First-principles data

Calculations on LiCrO2 (space group C2/m, no. 12) with MACE-MPA-0 (machine-learned potential) (remark: doubtful) yield a cell volume per atom of 9.3 Å3/atom. As measured, LiCrO2 (R-3m) has a volume of 8.76 Å³/atom (diffraction).

With r2SCAN meta-GGA, we obtain for Zr3Ir2PdGaAl2 (space group Amm2, no. 38) a cell volume per atom of 17.3 Å3/atom.

With PET-OMAD-S+D3(BJ) (machine-learned potential), we obtain for Cd2Hg3Se2TeS2 (space group Pm) (at 4.5 GPa) a cell volume per atom of 23.9 Å3/atom.

With DFT (PBEsol), we obtain for Ti2AuAl (space group I4/mmm, no. 139) a cell volume per atom of 15.8 Å3/atom.

With r2SCAN meta-GGA, we obtain for Ga2In2P3As (space group Cc) a cell volume per atom of 23.5 Å3/atom.

With r2SCAN meta-GGA, we obtain for Bi2RuTiO6 (space group R-3m, no. 166) (P = 3 GPa) a cell volume per atom of 12.5 Å3/atom.

With HSE06 hybrid DFT, we obtain for SrCaTi4O10 (space group P1, no. 1) a cell volume per atom of 13.1 Å3/atom.

With r2SCAN meta-GGA, we obtain for CuAg3Zn2Si2S8 (space group P1) (+1% uniaxial strain along [010]) a cell volume per atom of 20.1 Å3/atom.

Calculations on LaAg3Sb2 (space group P-3m1, no. 164) with SOGGA yield a cell volume per atom of 22.3 Å3/atom.

Calculations on ordered In0.5Ga0.5Bi (space group Pmm2, no. 25) with MACE-MPA-0 (machine-learned potential) yield a cell volume per atom of 35.7 Å3/atom.

Calculations on Mo10B4AsP (space group I422, no. 97) (under uniaxial strain of +1% in the [100] direction) with HSE06 hybrid DFT yield a cell volume per atom of 12.4 Å3/atom.

With r2SCAN meta-GGA, we obtain for Zr5S4 (space group I4/m, no. 87) a cell volume per atom of 20.6 Å3/atom.

With DFT (PBEsol), we obtain for MgMnZn (space group P4/nmm, no. 129) a cell volume per atom of 14.5 Å3/atom.

With r2SCAN meta-GGA, we obtain for BiTeSe3 (space group P2_1/m, no. 11) a cell volume per atom of 32.3 Å3/atom.

With r2SCAN meta-GGA, we obtain for W4Ag (space group I4/m, no. 87) a cell volume per atom of 16.2 Å3/atom.

Calculations on Sr2SnI6 (space group R-3m, no. 166) with r²SCAN+rVV10 yield a cell volume per atom of 44.0 Å3/atom.

Calculations on ilmenite-type AgSbO3 with DFT (PBEsol) yield a cell volume per atom of 13.6 Å3/atom. Experiment gives AgSbO3 (Fd-3m) a volume of 13.44 Å³/atom (298 K, diffraction).

With PBEsol+D3(BJ), we obtain for stannite-type Cu2CdSnS4 a cell volume per atom of 20.3 Å3/atom.

With CHGNet 0.3.0 (machine-learned potential), we obtain for SrCuSeF (space group P4/nmm, no. 129) (biaxial ε_∥ = +1.5%, (001) plane) a cell volume per atom of 18.9 Å3/atom. In the lab, unstrained SrCuSeF (P4/nmm) shows a volume of 18.25 Å³/atom (diffraction).

Calculations on BaScAl2O6 (space group R-3, no. 148) with r2SCAN meta-GGA yield a cell volume per atom of 14.2 Å3/atom.

With r2SCAN meta-GGA, we obtain for AgLi2InF6 (space group R3, no. 146) a cell volume per atom of 11.9 Å3/atom.

Calculations on PdSe2 (space group Pa-3, no. 205) (P = 2 GPa) with MACE-MPA-0 (machine-learned potential) yield a cell volume per atom of 19.9 Å3/atom. Experiment gives PdSe2 (Pbca) at ambient pressure a volume of 21.20 Å³/atom (diffraction).

With DFT (PBEsol), we obtain for K2CdGeSe3S (space group Cm, no. 8) a cell volume per atom of 26.2 Å3/atom.

With r2SCAN meta-GGA, we obtain for CoNiAgCu (space group Pmm2, no. 25) (under uniaxial strain of +0.5% in the [001] direction) a cell volume per atom of 12.7 Å3/atom.